First-principles data

When BaNpO4 (Pbcm) is calculated with r2SCAN+U, the volume is 15.9 Å³/atom.
When K2Cu2Te5 (Cmcm) is calculated with r2SCAN meta-GGA, the volume is 29.9 Å³/atom.
When Si7C (P-43m) is calculated with r2SCAN meta-GGA, the volume is 17.3 Å³/atom.
We ran r2SCAN+rVV10 on Sr4Bi2O (I4mm) and found that its volume is 31.3 Å³/atom.
When Fe4O5 (Cmcm) is calculated with r2SCAN meta-GGA, the volume is 9.8 Å³/atom. Experiment gives it a volume of 9.94 Å³/atom (diffraction).
When NaMg3Al8 (P3m1) is calculated with r2SCAN meta-GGA, the volume is 18.8 Å³/atom.
When Mg2CdTeSe2 (Cmc21) is calculated with HSE06 hybrid DFT, the volume is 29.3 Å³/atom.
When Ti3Ni12Ga (P-6m2) is calculated with r2SCAN meta-GGA, the volume is 11.3 Å³/atom.
When YZr4N4 (Cm) is calculated with r2SCAN+rVV10, the volume is 13.9 Å³/atom.
When L21 Rh2HfAl is calculated with r2SCAN meta-GGA, the volume is 15.3 Å³/atom.
We ran r2SCAN+rVV10 on TaMo (Pm-3m) and found that its volume is 16.5 Å³/atom.
When chalcopyrite MgSnAs2 (I-42d) is calculated with HSE06+D3, the volume is 26.4 Å³/atom.
When KCuTe2 (P4/nmm) is calculated with r2SCAN+rVV10, the volume is 28.6 Å³/atom.
When Cr5(PO4)4 (P-1) is calculated with r2SCAN+U+rVV10, the volume is 11.8 Å³/atom.
We ran DFT (PBEsol) on CoSn2 (I4/mcm) and found that its volume is 17.7 Å³/atom. In experiments on it, the volume is 18.42 Å³/atom (diffraction).
We ran r2SCAN meta-GGA on Sc8OsAg2 (C2/m) and found that its volume is 21.5 Å³/atom.
We ran r2SCAN meta-GGA on Ag2BeSnTe4 (I-4) and found that its volume is 30.3 Å³/atom.
We ran HSE06 hybrid DFT on PbUO4 (Pbcm) and found that its volume is 15.3 Å³/atom.
We ran DFT (PBEsol) on Li2Pd2H (P4/mmm) and found that its volume is 11.3 Å³/atom.
We ran r2SCANh on PdSn7W8O32 (C2) and found that its volume is 13.6 Å³/atom.
We ran DFT (PBEsol) on CaHf23N12 (Pmm2) and found that its volume is 15.2 Å³/atom.
We ran r2SCAN meta-GGA on LaCr4Al8 (I4/mmm) and found that its volume is 16.9 Å³/atom.
When ilmenite-type ZnGeO3 (R-3) is calculated with r2SCAN meta-GGA, the volume is 9.9 Å³/atom.
When MgBe4Te5 (P3m1) is calculated with r2SCAN+rVV10, the volume is 24.4 Å³/atom.